{"compound": "monoclinic ordered InP0.5As0.5", "space_group": "Pm", "system": "+1% (100) biaxial strain", "method": "PET-OMAD-S (machine-learned potential)", "volume [Å³ per atom]": 27.1}
{"compound": "monoclinic Co2 Fe5", "space_group": "C2/m", "method": "MACE-MPA-0 (machine-learned potential)", "volume [Å³ per atom]": 11.8}
{"compound": "orthorhombic B4 Hf3", "space_group": "Immm", "system": "under 5 GPa", "method": "PET-OMat-S (machine-learned potential)", "volume [Å³ per atom]": 11.4}
{"compound": "monoclinic Ag1 Au1 Cl4", "space_group": "C2/m", "system": "+1.5% uniaxial deformation along [001]", "method": "HSE06+D3", "volume [Å³ per atom]": 28.0, "measured": "unstrained Ag1 Au1 Cl4 (C2/c): volume 24.88 Å³/atom (diffraction)"}